Calculated properties

Nb<sub>2</sub>W<sub>2</sub>S<sub>6</sub>TeSe [Pm] by PBE+D3(BJ) → energy of mixing from NbWS3Te and NbWS3Se in the Pmm2 structure 1.557 meV/atom
orthorhombic GeSe, ultrathin sheet, 2 layers by LDA → electron affinity 3.78 eV [experiment: GeSe (Pnma): electron affinity 4.27 eV (ionisation energy less the band gap)]